DFT results

Within SevenNet-l3i5 (machine-learned potential), Hf3InN4 (space group Pm-3m) (remark: without LO-TO splitting) is found to have a highest-frequency Γ mode without LO–TO splitting of 439 cm-1.
Within DFT (PBEsol), MgZnPI (space group P3m1) (remark: without LO-TO splitting) is found to have a highest-frequency Γ mode without LO–TO splitting of 392 cm-1.
SiSn (space group Pmma) (-1% uniaxial strain along [010]) was studied in DFT-LDA (remark: without LO-TO splitting), where its highest-frequency Γ mode without LO–TO splitting equals 409 cm-1.
Si2CGe (space group P-4m2) (+1% biaxial strain in the (001) plane) was studied in DFT (PBE) (remark: without LO-TO splitting), where its highest-frequency Γ mode without LO–TO splitting equals 598 cm-1.
C15 HfW₂ (space group Fd-3m) was studied in r2SCAN meta-GGA (remark: without LO-TO splitting), where its highest-frequency Γ mode without LO–TO splitting equals 267 cm-1.
SrPd2As2 (space group I4/mmm) (at 8 GPa) was studied in PET-MAD-S 1.6 (machine-learned potential) (remark: without LO-TO splitting), where its highest-frequency Γ mode without LO–TO splitting equals 249 cm-1.
Li₄CS₆O (space group P31m) was studied in MACE-MPA-0 (machine-learned potential) (remark: without LO-TO splitting), where its highest-frequency Γ mode without LO–TO splitting equals 856 cm-1.
In₂AlSbAs₂ (space group I-4m2) was studied in PET-OMat-S (machine-learned potential) (remark: without LO-TO splitting), where its highest-frequency Γ mode without LO–TO splitting equals 317 cm-1.
GeSiN₂O (space group Cm) (ε_biax = -1.5% in the (001) plane, all other strains zero) was studied in PET-OMat-S (machine-learned potential) (remark: without LO-TO splitting), where its highest-frequency Γ mode without LO–TO splitting equals 964 cm-1.
Within GFN1-xTB (tight binding), Ga₅InAs₆ (space group P3m1) (remark: without LO-TO splitting) is found to have a highest-frequency Γ mode without LO–TO splitting of 254 cm-1.
ZrTiVSi₃ (space group Amm2) was studied in PET-OMat-S (machine-learned potential) (remark: without LO-TO splitting), where its highest-frequency Γ mode without LO–TO splitting equals 373 cm-1.
Within AM05, MgSc₂C₂ (space group P-6m2) (remark: without LO-TO splitting) is found to have a highest-frequency Γ mode without LO–TO splitting of 595 cm-1.
Within DFT (PBEsol), SnSi5 (space group Imm2) (-1% biaxial strain in the (001) plane) (remark: without LO-TO splitting) is found to have a highest-frequency Γ mode without LO–TO splitting of 504 cm-1.
Within MACE-MPA-0 (machine-learned potential), an ultrathin sheet of BiSbSe₂Te (ε_biax = +3% in plane) (remark: without LO-TO splitting) is found to have a highest-frequency Γ mode without LO–TO splitting of 185 cm-1.
Within vdW-DF-C09, zinc-blende GaP (space group F-43m) (remark: without LO-TO splitting) is found to have a highest-frequency Γ mode without LO–TO splitting of 357 cm-1. As measured, it has a highest zone-centre phonon of 364.8 cm⁻¹ (far-infrared ellipsometry).
Within SevenNet-0 (machine-learned potential), HgMg₃S₄ (space group P3m1) (remark: without LO-TO splitting) is found to have a highest-frequency Γ mode without LO–TO splitting of 341 cm-1.
Within PET-OMAD-S (machine-learned potential), C15 TaV₂ ((001) biaxial strain, ε = +3.6%) (remark: without LO-TO splitting) is found to have a highest-frequency Γ mode without LO–TO splitting of 363 cm-1.
NiAs-type NiSb (+2% strain applied along the [0001] axis) was studied in MACE-MPA-0 (machine-learned potential) (remark: without LO-TO splitting), where its highest-frequency Γ mode without LO–TO splitting equals 225 cm-1.
monoclinic NaN₃ was studied in DFT (PBEsol) (remark: without LO-TO splitting), where its highest-frequency Γ mode without LO–TO splitting equals 2250 cm-1.
LaScO3 (space group P3m1) was studied in MACE-MPA-0 (machine-learned potential) (remark: without LO-TO splitting), where its highest-frequency Γ mode without LO–TO splitting equals 560 cm-1.
LiAgF₂ (space group Cm) was studied in PET-MAD-S 1.6 (machine-learned potential) (remark: without LO-TO splitting), where its highest-frequency Γ mode without LO–TO splitting equals 512 cm-1.
hcp Cu was studied in DFT-LDA (remark: without LO-TO splitting), where its highest-frequency Γ mode without LO–TO splitting equals 262 cm-1.
Ga₂CS (space group R3m) was studied in DFT (PBEsol) (remark: without LO-TO splitting), where its highest-frequency Γ mode without LO–TO splitting equals 638 cm-1.
Within DFT (PBEsol), Li₂AgIn (space group F-43m) (remark: without LO-TO splitting) is found to have a highest-frequency Γ mode without LO–TO splitting of 353 cm-1.
Within PET-OMAD-S (machine-learned potential), TiMoN₂ (space group P-6m2) (remark: without LO-TO splitting) is found to have a highest-frequency Γ mode without LO–TO splitting of 605 cm-1.
Within DFT-LDA, In₂S₃ (space group R-3m) (remark: without LO-TO splitting) is found to have a highest-frequency Γ mode without LO–TO splitting of 294 cm-1. Experimentally, In2S3 (beta, I41/amd) has a highest zone-centre phonon of 368 cm⁻¹ (300 K, Raman).
Within MACE-MPA-0 (machine-learned potential), Mg₂WGeO₆ (space group R3) (remark: without LO-TO splitting) is found to have a highest-frequency Γ mode without LO–TO splitting of 780 cm-1.
Sc₅InN₆ (space group P2/m) (-2% strain applied along the [010] axis) was studied in r2SCAN meta-GGA (remark: without LO-TO splitting), where its highest-frequency Γ mode without LO–TO splitting equals 663 cm-1.
Within vdW-DF-cx, cubic spinel ZnAl₂S₄ (remark: without LO-TO splitting) is found to have a highest-frequency Γ mode without LO–TO splitting of 449 cm-1.
PbSn5C6 (space group P3m1) was studied in PET-MAD-S 1.6 (machine-learned potential) (remark: without LO-TO splitting), where its highest-frequency Γ mode without LO–TO splitting equals 633 cm-1.
VCoSi (space group F-43m) (+1% strain applied along the [001] axis) was studied in PET-OMat-S+D3(BJ) (machine-learned potential) (remark: without LO-TO splitting), where its highest-frequency Γ mode without LO–TO splitting equals 374 cm-1.
Within r2SCAN meta-GGA, wurtzite GaAs (space group P6₃mc) ((0001) biaxial strain, ε = +2.4%) (remark: without LO-TO splitting) is found to have a highest-frequency Γ mode without LO–TO splitting of 258 cm-1. Experiment gives GaAs (P63mc) a highest zone-centre phonon of 267 cm⁻¹ (nanostructure, Raman scattering at room temperature).